* Cu3Ba2P4 (Ibam): DFT-r2SCAN volume 19.9 Å³ per atom
* Ti2GaC MAX phase (P63/mmc): DFT-r2SCAN volume 13.6 Å³ per atom
* Gd0.375Y0.625AlO3 (Pnma), random solid solution: DFT-r2SCAN volume 10.2 Å³ per atom
* Hf0.259Zr0.741Se2 (P-3m1), random solid solution: r²SCAN+rVV10 volume 25.5 Å³ per atom
* Bi3SCl7 (P3m1): r²SCAN+rVV10 volume 29.9 Å³ per atom
* Nb0.75Ta0.25FeP (Pnma), random solid solution: DFT-r2SCAN volume 12.5 Å³ per atom
* O-form P2O5: DFT-r2SCAN volume 12.7 Å³ per atom [experiment: volume = 12.45 Å³/atom (diffraction)]
* Bi2.571Sb1.429GeTe7 (P-3m1), random solid solution: r²SCAN+rVV10 volume 32.9 Å³ per atom
* Sr2TeAt2 (P-3m1): r²SCAN+rVV10 volume 43.6 Å³ per atom
* V5Ti3MgO16 (P1): DFT-r2SCAN volume 10.8 Å³ per atom
* Mo0.75W0.25Se2 (P63/mmc), random alloy: r²SCAN+rVV10 volume 20.7 Å³ per atom
* Ti2BN (Cmcm): DFT-r2SCAN volume 10.1 Å³ per atom
* PdMgBa2 (R3m): r²SCAN+rVV10 volume 40.2 Å³ per atom
* Y5Mn2Te2 (Cmcm): r²SCAN+rVV10 volume 26.3 Å³ per atom
* PtCu2Cl6 (R-3): r²SCAN+rVV10 volume 20.9 Å³ per atom
* Al3.5Bi0.5C3 (R-3m), random solid solution: DFT-r2SCAN (remark: The cell didn't keep the structure that is given, since its atoms moved up to 0.9 Å from their sites, so its values are those of a distorted form) volume 12.9 Å³ per atom
* Cu2CdO4 (I41/a): DFT-r2SCAN volume 10.7 Å³ per atom
* Ag0.746Al0.254 (Fm-3m), random alloy: DFT-r2SCAN volume 16.7 Å³ per atom
* Mo0.25V0.75O2 (P42/mnm), random alloy: r²SCAN+U volume 10.3 Å³ per atom
* SrLaRh (R-3m): r²SCAN+rVV10 volume 34.6 Å³ per atom
* Ti2CaO4 (Cmcm): r²SCAN+U volume 11.1 Å³ per atom [experiment: volume = 10.87 Å³/atom (diffraction)]
* Gd0.625Y0.375VO3 (Pnma), random alloy: r²SCAN+U volume 11.4 Å³ per atom
* YNb0.1Ta0.9O4 (C2/c), random solid solution: DFT-r2SCAN volume 12.3 Å³ per atom
* Y8C3N (R-3m): r²SCAN+rVV10 volume 22.3 Å³ per atom
* Al0.75Pd0.25F3 (R-3c), random solid solution: DFT-r2SCAN volume 11.1 Å³ per atom
* Mo3.75V1.25Si3 (I4/mcm), random solid solution: DFT-r2SCAN volume 13.9 Å³ per atom
* LaBa5O6 (C2/m): DFT-r2SCAN volume 20.4 Å³ per atom
* Ba4Sc3O10 (I4/mmm): DFT-r2SCAN volume 15.4 Å³ per atom
* CoSn1.5Zr0.5 (I4/mcm), random solid solution: DFT-r2SCAN volume 18.2 Å³ per atom
* Zr0.25Hf0.75O2 (P21/c), random solid solution: DFT-r2SCAN volume 11.6 Å³ per atom
* GaTe0.886S0.114 (P63/mmc), random solid solution: r²SCAN+rVV10 volume 29.5 Å³ per atom
* ZrHfO4 (P-1): DFT-r2SCAN volume 11.7 Å³ per atom